Simulation summary

We ran hybrid DFT (HSE06) on a BaCuGa<sub>2</sub>(110) slab (No. 63) (thickness t = 7.8 Å) (remark: doubtful: it includes the strain energy of another functional's geometry) and found that its γ<sub>surf</sub> is 0.88 J/m².

We ran DFT-PBEsol on a Ti<sub>2</sub>V<sub>4</sub>W<sub>3</sub>(10-11) slab (No. 164) (thickness t = 10.2 Å) and found that its magnetic moment is 0.23 Bohr magnetons per atom.

When rhodium replacing gallium in TlSe-type GaInTe<sub>2</sub> (1-in-8 replacement) is calculated with PET-OMat-S (machine-learned potential), the substitution energy is 1.50 eV.

When a Ge<sub>2</sub>LaNi<sub>4</sub>(101) slab (No. 140) (thickness t = 13.1 Å) is calculated with DFT (r2SCAN), the mean NN distance is 2.430 angstrom, the slab thickness between the outermost nuclei is 12.18 angstrom and the shortest interatomic contact is 2.324 angstrom.

When Sb2SSe2 (alloy, Pnma) is measured, the band gap is 1.25 eV (nanostructure, optical absorption). We ran HSE06+D3 on a sheet of Sb2SSe2 (R-3m) (2 layers) and found that its calculated band-gap energy is 0.72 eV.

When a neutral hafnium-on-phosphorus antisite defect in HfP<sub>2</sub>Pd<sub>2</sub> (No. 164) (supercell size: 30 atoms, reference: pure elements) is calculated with DFT (LDA) (remark: doubtful: it includes the strain energy of another functional's geometry), the formation energy is 1.85 eV.

When a neutral missing tungsten atom (next to 4 Ta, 3 Ti and 1 W) in TaTiW<sub>2</sub> (No. 164) (supercell size: 36 atoms, reference: pure elements) is calculated with r²SCAN+SOC (remark: doubtful: it includes the strain energy of another functional's geometry), the formation energy is 2.83 eV.

When Sc<sub>8</sub>SeSi<sub>3</sub>Te<sub>4</sub> (No. 166) is calculated with r²SCAN+SOC, the electronic density of states near the Fermi level (within about 0.4 eV) is 0.332 states/eV per atom.

We ran PET-MAD-S 1.6 (machine-learned potential) on iridium replacing rhodium in MnNb<sub>6</sub>Rh (No. 200) (1-in-4 replacement) and found that its substitution energy is -0.62 eV.

We ran DFT (r2SCAN) on germanium replacing aluminum (7-fold site) in Ag<sub>2</sub>Al<sub>7</sub>Mg<sub>3</sub> (No. 166) (1-in-28 replacement) (remark: doubtful) and found that its electronic density of states near the Fermi level (within about 0.4 eV) is 0.313 states/eV per atom.

We ran DFT (r2SCAN) on As<sub>2</sub>GaIn (No. 65) and found that its ΔE<sub>f</sub> is -0.33 eV/atom.

When a neutral magnesium-on-aluminum antisite defect (site 2 of 4) in Al<sub>8</sub>LaMg<sub>3</sub> (No. 143) (supercell size: 36 atoms, reference: pure elements) is calculated with PET-OMAD-S (machine-learned potential), the formation energy is 0.25 eV.

We ran r²SCAN+D3(BJ) on P substituting for O (site 2 of 3) in Ru2O5 (C2/c) (1 in 20) and found that its substitution energy is -0.38 eV.

We ran DFT-PBEsol on La<sub>4</sub>RuZn<sub>2</sub> (No. 12) and found that its electronic density of states near the Fermi level (within about 0.4 eV) is 0.890 states/eV per atom.

We ran DFT-PBEsol on a Ga<sub>2</sub>Mg<sub>3</sub>Pd<sub>3</sub>(010) slab (No. 63) (thickness t = 9.9 Å) and found that its vacuum work function is 4.14 eV.

We ran HISS on the (11-20) surface of LaCo2 (P6/mmm) (5.8 Å film) (remark: doubtful: it includes the strain energy of another functional's geometry) and found that its γ<sub>surf</sub> is 0.51 J/m².